Formation energy: calculated and measured

CrO3 (Ama2)
- calculated, r²SCAN: -1.64 eV/atom
- calculated, r²SCAN+U: -1.494 eV/atom
- calculated, r²SCAN+U+rVV10: -1.452 eV/atom
- calculated, HSE06+D3: -1.286 eV/atom
- calculated, r²SCAN+rVV10: -1.658 eV/atom
- calculated, PBE+D3(BJ): -1.638 eV/atom
- experiment: -589.5 kJ/mol, or -1.527 eV/atom (formation enthalpy, 298.15 K)
- experiment: -137 kcal/mol, or -1.49 eV/atom (formation enthalpy, 298 K)

hexagonal RbMnCl3 (P63/mmc)
- calculated, r²SCAN+U: -1.923 eV/atom
- calculated, r²SCAN+rVV10: -1.983 eV/atom
- calculated, r²SCAN+U+rVV10: -1.933 eV/atom
- experiment: -224.7 kcal/mol, or -1.949 eV/atom (formation enthalpy, hexagonal, hexagonal BaTiO3 type, 298 K, solution calorimetry)

LiNbO3-type LiUO3
- calculated, r²SCAN: -3.189 eV/atom
- calculated, r²SCAN+U: -3.167 eV/atom
- experiment: -1522.3 kJ/mol, or -3.1555 eV/atom (formation enthalpy, 298.15 K)
- experiment: -1522.3 kJ/mol, or -3.1555 eV/atom (formation enthalpy, 298.15 K, solution calorimetry)

epsilon-NiIn
- calculated, r²SCAN+rVV10: -0.221 eV/atom
- calculated, r²SCAN: -0.222 eV/atom
- experiment: -47.3 kJ/mol, or -0.245 eV per atom (formation enthalpy, at 298 K)
- experiment: -47.35 kJ/mol, or -0.2454 eV/atom (formation enthalpy, 298.15 K, experimental value quoted from Schmid)

ε-HfH2 (I4/mmm)
- calculated, GGA-PBEsol: -0.591 eV/atom
- calculated, r²SCAN: -0.534 eV/atom
- calculated, rev-vdW-DF2: -0.513 eV/atom
- calculated, GGA-PBE: -0.497 eV/atom
- calculated, SevenNet-l3i5 (machine-learned potential): -0.476 eV/atom
- calculated, PET-OMat-S (machine-learned potential): -0.505 eV/atom
- calculated, DFT-LDA: -0.774 eV/atom
- experiment: -132.7 kJ/mol, or -0.4583 eV/atom (formation enthalpy)
- experiment: -142 kJ/mol, or -0.4906 eV/atom (formation enthalpy, H2 reaction calorimetry at 334 K)

Ca5(PO4)3F (P63/m)
- calculated, r²SCAN+D3: -3.306 eV/atom
- calculated, PBE0: -3.135 eV/atom
- calculated, GGA-PBE: -2.987 eV/atom
- calculated, MS2: -3.091 eV/atom
- calculated, DFT-LDA: -3.358 eV/atom
- calculated, HSE: -3.121 eV/atom
- calculated, GGA-PBEsol: -3.08 eV/atom
- calculated, rev-vdW-DF2: -3.154 eV/atom
- experiment: -13744 kJ/mol for Ca10(PO4)6F2, or -3.3916 eV/atom (formation enthalpy, apatite, 298.15 K)
- experiment: -13744 kJ/mol for Ca10(PO4)6F2, or -3.3916 eV/atom (formation enthalpy, fluorapatite, 298 K, natural)
- experiment: -1640.7 kcal/mol, or -3.388 eV/atom (formation enthalpy, fluoroapatite, 298 K, oxide melt calorimetry)
- experiment: -6872.2 kJ/mol, or -3.3917 eV/atom (formation enthalpy, fluorapatite, 298 K)

lammerite (Cu3(AsO4)2)
- calculated, r²SCAN+U: -1.177 eV/atom
- calculated, PBE0: -1.055 eV/atom
- calculated, r²SCAN: -1.077 eV/atom
- experiment: -1522.6 kJ/mol, or -1.2139 eV/atom (formation enthalpy, 298 K)

HgCl (I4/mmm)
- calculated, MS2: -0.566 eV/atom
- calculated, PBE0: -0.674 eV/atom
- calculated, RPA, on the r²SCAN+rVV10 structure: -0.67 eV/atom
- calculated, GGA-PBE: -0.59 eV/atom
- calculated, GGA-PBEsol: -0.581 eV/atom
- calculated, r²SCAN+D3: -0.739 eV/atom
- calculated, r²SCAN: -0.711 eV/atom
- calculated, LAK: -0.696 eV/atom
- experiment: -264.9 kJ/mol for Hg2Cl2, or -0.6864 eV/atom (formation enthalpy, calomel, 298.15 K)

orthorhombic Sr2SiO4
- calculated, HSE: -3.112 eV/atom
- calculated, r²SCAN+rVV10: -3.353 eV/atom
- calculated, r²SCAN: -3.29 eV/atom
- experiment: -2305 kJ/mol, or -3.413 eV/atom (formation enthalpy, orthorhombic, 298 K)
- experiment: -2270.5 kJ/mol, or -3.3617 eV/atom (formation enthalpy, 298 K)

K2SiF6 (Fm-3m)
- calculated, r²SCAN+rVV10: -3.462 eV/atom
- experiment: -2956 kJ/mol, or -3.4041 eV/atom (formation enthalpy, 298 K)
- experiment: -2966 kJ/mol, or -3.416 eV/atom (formation enthalpy, cubic)

Tl2CrO4 (Pnma)
- calculated, r²SCAN: -1.541 eV/atom
- calculated, r²SCAN+rVV10: -1.558 eV/atom
- experiment: -957 kJ/mol, or -1.42 eV/atom (formation enthalpy, orthorhombic, 298 K)
- experiment: -225.8 kcal/mol, or -1.399 eV/atom (formation enthalpy, 298 K)

ottemannite Sn2S3 (Pnma)
- calculated, DFT-LDA: -0.459 eV/atom
- calculated, r²SCAN: -0.495 eV/atom
- calculated, GGA-PBE: -0.41 eV/atom
- calculated, PBE+D3: -0.479 eV/atom
- calculated, PBE0: -0.437 eV/atom
- calculated, PET-OMATPES (a learned potential that was trained on r²SCAN), at its own relaxed structure and not DFT's: -0.474 eV/atom
- calculated, GGA-PBEsol: -0.446 eV/atom
- calculated, HSE06, corrected for spin-orbit coupling: -0.425 eV/atom
- experiment: -263.59 kJ/mol, or -0.54639 eV/atom (formation enthalpy, 298 K)
- experiment: -254.5 kJ/mol, or -0.5275 eV/atom (formation enthalpy, powder, 298 K, Knudsen effusion mass loss)
- experiment: -263.6 kJ/mol, or -0.5464 eV/atom (formation enthalpy, orthorhombic, 298 K)
- experiment: -63 kcal/mol, or -0.546 eV/atom (formation enthalpy, 298 K)

IrBr3 (C2/m)
- calculated, rVV10: -0.565 eV/atom
- calculated, PBE+D3(BJ): -0.481 eV/atom
- calculated, r²SCAN+D3(BJ): -0.599 eV/atom
- calculated, r²SCAN+rVV10: -0.386 eV/atom
- calculated, rev-vdW-DF2: -0.538 eV/atom
- calculated, SevenNet-0+D3(BJ) (machine-learned potential): -0.517 eV/atom
- experiment: -177.8 kJ/mol, or -0.4607 eV/atom (formation enthalpy, 298.15 K)
- experiment: -33.1 kcal/mol, or -0.359 eV/atom (formation enthalpy, 298 K)

Cs2SiF6 (Fm-3m)
- calculated, GGA-PBE: -3.157 eV/atom
- calculated, GGA-PBEsol: -3.215 eV/atom
- calculated, the RPA on formation and cohesion (on PBEsol's orbitals): -3.34 eV/atom
- calculated, HSE: -3.307 eV/atom
- calculated, DFT-LDA: -3.402 eV/atom
- calculated, r²SCAN: -3.43 eV/atom
- calculated, r²SCAN0: -3.519 eV/atom
- calculated, r²SCAN+D3(BJ)-ATM: -3.453 eV/atom
- experiment: -2801 kJ/mol, or -3.226 eV/atom (formation enthalpy, 298 K)

Li2Se (Fm-3m)
- calculated, PW91: -1.324 eV/atom
- calculated, DFT-LDA: -1.31 eV/atom
- calculated, PET-OMat-S (machine-learned potential): -1.274 eV/atom
- experiment: -96 kcal/mol, or -1.39 eV/atom (formation enthalpy, 298 K)
- experiment: -401.8 kJ/mol, or -1.388 eV/atom (formation enthalpy)
- experiment: -425.9 kJ/mol, or -1.471 eV/atom (formation enthalpy, 298.15 K, bomb calorimetry)

A15 Cr3Ga (Pm-3n)
- calculated, DFT-LDA: -0.094 eV/atom
- calculated, GGA-PBE: -0.037 eV/atom
- calculated, vdW-DF3-opt2: -0.042 eV/atom
- calculated, SCAN: 0.014 eV/atom
- calculated, PBE0: -0.076 eV/atom
- calculated, GGA-PBEsol: -0.08 eV/atom
- calculated, revPBE: -0.015 eV/atom
- calculated, HSE: -0.081 eV/atom
- experiment: -47.2 kJ/mol, or -0.1223 eV/atom (formation enthalpy, powder, 298 K, direct synthesis calorimetry)
- experiment: -47.1 kJ/mol, or -0.122 eV per atom (formation enthalpy, give or take 0.019, by high-temperature direct synthesis calorimetry)